Calculated properties

## ordered CdSe0.5S0.5 in P-4m2, tetragonal, -0.75% (001) biaxial strain
Stillinger-Weber (force field) results
lowest zone-centre optic mode frequency (negative when imaginary): 118.6 cm^-1

## cubic zinc selenide, ε_biax = -4.5% in the (001) plane, all other strains zero
HSE06@PBE results
theoretical band gap E_g: 2.49 eV
measured: unstrained ZnSe (F-43m): band gap = 2.8 eV (bulk)

## CrMo2NbN4 in P2/m, monoclinic, +1.5% (100) biaxial strain
MACE-MPA-0 (machine-learned potential) results
average volume per atom: 10.0 Å3/atom

## Zn2AuMn3 in Cmmm, orthorhombic, uniaxially strained by +1.6% along [001]
RPBE results
theoretical band gap E_g: 0.00 eV

## AlGaIn2O6 in R3, rhombohedral, uniaxially strained by +2% along [0001]
optB88-vdW results
electron band mass: 0.23 m₀

## PbAu2P2 in Cmcm, orthorhombic, -1.5% (010) biaxial strain
PBE results
average volume per atom: 21.2 Å3/atom
measured: unstrained PbAu2P2 (Cmcm): volume = 20.64 Å³/atom (diffraction)

## VTiHf2O8 in Pm, monoclinic, +0.75% (010) biaxial strain
PBEsol results
max. atomic spin moment m_s: 0.916 μ_B
strain energy E_s: 1.237 meV atom⁻¹
mean in-plane stress σ_∥ (positive = tensile): 1.624 GPa

## AlGa2In3N6 in P3m1, trigonal
PBEsol results
average volume per atom: 13.2 Å3/atom

## GaScYN3 in Cm, monoclinic, -3% (001) biaxial strain
PBEsol results
hole effective mass m_h* harmonically averaged over directions: 0.320 m₀
strain energy E_s: 27.10 meV atom⁻¹
mean in-plane stress σ_∥ (positive = tensile): -12.58 GPa

## AlGa5N6 in Cm, monoclinic
AM05 results
remark: doubtful: it includes the strain energy of another functional's geometry
enthalpy of formation: -0.66 eV per atom

## carbon in R-3, rhombohedral
PBE+D3 results
average volume per atom: 5.6 Å3/atom
measured: C (Fd-3m): volume = 5.67 Å³/atom (diffraction)

## AlZr6Sb in C2/m, monoclinic
SevenNet-l3i5 (machine-learned potential) results
enthalpy of formation: -0.35 eV per atom

## simple cubic tin
r2SCAN results
density of states within about 0.4 eV of the Fermi energy: 0.550 states/eV per atom
highest Gamma-point phonon wavenumber of the calculated cell: 120.6 cm^-1

## TaSiC2 in P3m1, trigonal, ε_biax = +2.4% in the (0001) plane, all other strains zero
AM05 results
theoretical band gap E_g: 0.00 eV

## SnPbCl4 in C2/m, monoclinic
rev-vdW-DF2 results
average volume per atom: 29.6 Å3/atom

## hexagonal diamond silicon in P6_3/mmc, hexagonal, ε_biax = +4.5% in the (0001) plane, all other strains zero
optB86b-vdW results
hole effective mass m_h* harmonically averaged over directions: 0.230 m₀
strain energy E_s: 54.30 meV atom⁻¹
mean in-plane stress σ_∥ (positive = tensile): 8.645 GPa
measured: unstrained Si (Fd-3m): hole mass = 0.49 m_e (300 K)

## MoW2Se9 in Cmmm, orthorhombic
PET-OMAD-S (machine-learned potential) results
bulk modulus K: 61 GPa

## AlGaInP3 in P3m1, trigonal
GFN1-xTB (tight binding) results
average volume per atom: 23.2 Å3/atom

## GaAlCu2O4 in P-3m1, trigonal
PBEsol results
enthalpy of formation: -1.77 eV per atom

## NiPtMn in P3m1, trigonal, lattice fixed to that of MnFeNi
PBEsol results
in-plane ρ_0 × λ (⊥ c): 3.925 10⁻¹⁶ Ω m²
(ρλ)_c: 6.143 10⁻¹⁶ Ω m²

## ordered Sn0.5Ge0.5O2 in F-43m, cubic
PBE0 results
theoretical min. direct gap: 4.439 eV

## ZrHf2Se4Te2 in P3m1, trigonal, ε_biax = +2% in the (0001) plane, all other strains zero
optB88-vdW results
theoretical band gap E_g: 0.00 eV

## zirconium(IV) nitride in I-43d, cubic
PBE0 results
theoretical min. direct gap: 3.437 eV
measured: Zr3N4 (cubic Th3P4 type, I-43d): band gap = 1.6 eV (direct; spectroscopy combined with theory, soft X-ray spectroscopy)

## ordered WS1.5Se0.5 in Cm, monoclinic, +2% (100) biaxial strain
LDA results
remark: doubtful: it includes the strain energy of another functional's geometry
strain energy E_s: 21.44 meV atom⁻¹

## AlGa2N3 in P6_3mc, hexagonal
PBEsol results
average volume per atom: 11.1 Å3/atom

## chromium niobate in I-4m2, tetragonal
revTPSS results
magnetic moment: 0.50 Bohr magnetons per atom

## WTi in Cmmm, orthorhombic
LDA results
density of states within about 0.2 eV of the Fermi energy: 1.364 states/eV per atom
average electron speed at the Fermi level: 4.161 10⁵ m/s

## SnTiTe4 in P3m1, trigonal
LDA results
density of states within about 0.2 eV of the Fermi energy: 0.609 states/eV per atom

## anatase (titanium dioxide), +2% (001) biaxial strain
r2SCAN+D3(BJ) results
static dielectric constant: 77.5
measured: unstrained TiO2 (anatase, I41/amd): static permittivity = 31 (average over directions)

## AlMo6Ti in Pm-3, cubic
LDA (VWN) results
density of states within about 0.2 eV of the Fermi energy: 0.715 states/eV per atom

## Cd3Mg4O7 in R-3m, rhombohedral, lattice fixed to that of Mg4Zn3O7
PBE results
average nearest-neighbor distance ⟨d_NN⟩: 2.128 Å
avg. NN distance at the Cd site (6 neighbors): 2.248 Å

## IrNi7Si8 in Cm
PBEsol results
theoretical band gap E_g: 0.00 eV